{"formula": "K2NiPdF6", "sg": "P4/mmm", "case": "transition: Néel", "xc": "r²SCAN linear response", "mean-field Néel temperature by linear response [K]": 763, "Curie-Weiss temperature by linear response [K]": -708, "magnon bandwidth by linear response [meV]": 285, "magnon speed by linear response [km/s]": 80.0}
{"formula": "Fe₂Co", "sg": "P-3m1", "xc": "r2SCAN meta-GGA", "formation energy [eV per atom]": -0.12}
{"formula": "ordered Cs₀.₆Li₀.₄F", "sg": "I2₁3", "xc": "r2SCAN meta-GGA", "formation energy [eV per atom]": -2.89}
{"formula": "Pd₃As₅Br₂₁", "sg": "P-1", "xc": "r²SCAN+rVV10", "volume [Å³ per atom]": 31.1}
{"formula": "K₂ThCl₆", "sg": "I4/mmm", "xc": "r2SCAN meta-GGA", "density [g/cm³]": 2.82, "energy above competing phases [meV/atom]": -6, "cohesive energy [eV/atom]": 4.14}
{"formula": "GeP2", "sg": "Pbam", "xc": "r2SCAN meta-GGA", "net magnetic moment [μB per atom]": 0.00}
{"formula": "KBC₇", "sg": "P-6m2", "case": "non-spin-polarized", "xc": "r2SCAN meta-GGA", "density [g/cm³]": 1.89, "cohesive energy [eV/atom]": 6.83}
{"formula": "Pr₂S₃F", "sg": "P2/m", "xc": "r2SCAN meta-GGA", "formation energy [eV per atom]": -2.56}
{"formula": "BeGaAsTe", "sg": "P3m1", "xc": "r²SCAN+rVV10", "density [g/cm³]": 5.19, "energy above competing phases [meV/atom]": 26, "cohesive energy [eV/atom]": 3.55}
{"formula": "RbAuTe", "sg": "Pmma", "xc": "r2SCAN meta-GGA", "volume [Å³ per atom]": 39.4, "experimental value": "volume = 36.20 Å³/atom (diffraction)"}
{"formula": "KInTe₂", "sg": "I4/mcm", "xc": "DFT (PBE)", "formation energy [eV per atom]": -0.71}
{"formula": "titanium dioxide", "sg": "P-31m", "case": "non-spin-polarized", "xc": "r²SCAN+U", "shear modulus [GPa]": 131, "Young's modulus [GPa]": 332, "experimental value": "TiO2 (phase not stated): Young's modulus = 283 GPa (298 K, isotropic average from single-crystal elastic constants); TiO2 (rutile, P42/mnm): shear modulus = 115 GPa (isotropic average)"}
{"formula": "Fe2IrSi", "sg": "F-43m", "case": "transition: Curie", "xc": "r²SCAN linear response, Monte Carlo", "Curie temperature by linear response [K]": 1139}
{"formula": "HfNiAl", "sg": "P-62m", "case": "non-spin-polarized", "xc": "DFT (PBE)", "formation energy [eV per atom]": -0.64}
{"formula": "CaCeV₂O₈", "sg": "I-4m2", "xc": "r2SCAN meta-GGA", "shear modulus [GPa]": 43, "Young's modulus [GPa]": 115}
{"formula": "Cs4BiCl", "sg": "I41/amd", "xc": "HSE06 hybrid DFT", "calculated band gap [eV]": 0.59}